* Mg3Si4O12 (#9): r2SCAN+rVV10 enthalpy of formation -2.8 eV per atom
* CrVO3 (R3c): r2SCAN+U shear modulus G 106 GPa, E-modulus 275 GPa
* defect chalcopyrite zinc gallium telluride, temperature: 300, mass of: Zn, mass: 300.0: Boltzmann equation in r2SCAN, with Zn's mass set to 300 average lattice thermal conductivity at 300 K (BTE, r2SCAN) with the atomic mass of one element changed 3.38 W m-1 K-1, maximum directional κL at 300 K from the r2SCAN phonon Boltzmann transport equation with one element's mass modified 3.43 W m-1 K-1, r2SCAN BTE phonon thermal conductivity κph in the direction of poorest heat conduction at 300 K, with one element assigned a different mass 3.27 W m-1 K-1, r2SCAN-BTE phonon thermal conductivity anisotropy factor (highest/lowest direction) at 300 K after changing the atomic mass of one element 1.05, κ_lat (avg., isotopically pure, 300 K, r2SCAN-BTE, mass of one element modified) 3.57 W m-1 K-1, mean fractional linewidth ⟨Γ/ω⟩ at T = 300 K from the phonon BTE (r2SCAN, one element assigned a different mass) 0.80 %
* SrCa(O2)2 (C2/m): r2SCANh (remark: without LO-TO splitting) highest phonon wavenumber at q = 0 (without LO–TO splitting) 954 cm⁻¹
* Ga2Sm2Te(01-18) slab (#166): r2SCAN+rVV10 electron work function 3.9 eV
* chalcostibite CuSbS2 (Pnma), gap: HSE06, wavelength: 589, thickness: 500: r2SCAN+rVV10 computed Kane energy at the minimum direct band gap 0.14 eV
* orthorhombic ruthenium diboride: anisotropic Eliashberg theory in r2SCAN r2SCAN superconducting critical temperature from the anisotropic Eliashberg equations with any spin–orbit coupling (SOC) correction applied 1.3 K
* ordered CdTe0.8S0.2 (#160): r2SCAN+rVV10 enthalpy of formation -0.5 eV per atom
* Th2CN (#166): derived from Eliashberg theory (on r2SCAN's linear response, with PBEsol's spin-orbit correction) depairing current density Jd of the defect-free crystal 127.9 MA/cm²
* InSe3 (#1): strained cells' levels (r2SCAN, without spin-orbit coupling) deformation potential constant E1 for electrons 1.2 eV
* ZnCu2SiTeSe3 (#8): r2SCANh computed minimum direct energy gap 1.32 eV, computed band gap including spin-orbit coupling 1.27 eV, theoretical density 5.42 g/cm^3, signed distance to the hull of all other phases (positive above) 22 meV atom⁻¹
* Al9Ir3Pr2(110) slab (#63): r2SCAN electron work function 4.3 eV
* paraelectric barium aluminum oxide: r2SCAN+rVV10 mean atomic volume 15 Å3/atom [measured: volume = 14.82 Å³/atom (diffraction)]
* ordered Mg0.25Zn0.75O (#31): HSE06 magnetization M 0.0 Bohr magnetons per atom
* Ca4Al6O13 (I-43m), (110) surface: r2SCAN+U E_surf 1.3 J m-2
* Ta3Nb2 (I4/mmm), (105) surface: r2SCAN E_surf 2.4 J m-2